Experiment gives SnSe (Pnma) a smallest direct gap of 1.07 eV (orthorhombic (GeS-type, Pnma), single crystal, 20 K, photoreflectance).
Q: What does GW (G0W0@PBE) give for orthorhombic tin monoselenide (Pnma) (remark: doubtful)?
A: The calculated direct band gap is 0.926 eV.

Q: What does LDA give for tetragonal HgGaSe2 (mercury gallium selenide) (I-42m)?
A: The calculated direct band gap is 0.634 eV.

In experiments on SrTiO3 (cubic perovskite, Pm-3m), the smallest direct gap is 3.75 eV (Γ-Γ).
Q: What does HSE06 give for rhombohedral SrTiO3 (STO) (R3m)?
A: The calculated direct band gap is 3.694 eV.

Experiment gives SiO2 (P42/mnm) an optical gap of 8.75 eV (single crystal, 290 K, optical absorption threshold).
Task: estimate the HSEsol result for low cristobalite (silicon dioxide).
Answer: calculated direct band gap 7.360 eV

Q: What does PBEsol give for YGaN2 (P3m1)?
A: The calculated direct band gap is 1.455 eV.

Task: estimate the PBEsol result for tetragonal LuTaO4 (lutetium tantalate) (P-4m2).
Answer: calculated direct band gap 2.711 eV

Q: What does HSE06@PBE give for monoclinic NaLaZr2O6 (sodium lanthanum zirconium oxide) (Cm)?
A: The calculated direct band gap is 5.663 eV.

Task: estimate the LDA result for tetragonal YBiO2Te (I4mm) (uniaxially strained by +1.6% along [100]).
Answer: calculated direct band gap 1.212 eV

Task: estimate the HSE06 result for monoclinic MgBi2SnO6 (magnesium bismuth tin oxide) (Cm) (remark: doubtful: the step to a band edge, which was taken from another method's bands, may not hold here).
Answer: calculated direct band gap 4.295 eV

When H2O (ice, P63/mmc) is measured, the optical gap is 7.4 eV (ultraviolet absorption edge).
Task: estimate the HSE06@PBE result for H2O (C2221).
Answer: calculated direct band gap 7.419 eV

Task: estimate the HSE06@PBE result for SrAl2HfO6 (P4/mmm).
Answer: calculated direct band gap 4.667 eV

Q: What does HSE03 give for orthorhombic GeSiO4 (Cmmm) ([100] axis strained by +2.4%, remaining dimensions unchanged)?
A: The calculated direct band gap is 4.169 eV.

Task: estimate the optB88-vdW result for orthorhombic Mn3O4 (trimanganese tetraoxide) (Fdd2) (uniaxially strained by -1.6% along [001]).
Answer: calculated direct band gap 0.755 eV

Task: estimate the PBE result for orthorhombic BiSbO4 (bismuth antimonate) (Cmmm) (uniaxially strained by +1.6% along [001]).
Answer: calculated direct band gap 1.715 eV

As measured, AlP (F-43m) at ambient pressure has a smallest direct gap of 3.6 eV (298 K).
Q: What does GW (G0W0@PBE) give for zinc-blende aluminium phosphide (6 GPa)?
A: The calculated direct band gap is 4.525 eV.

Q: What does PBEsol give for trigonal GaAlN2 (gallium aluminum nitride) (P3m1)?
A: The calculated direct band gap is 2.430 eV.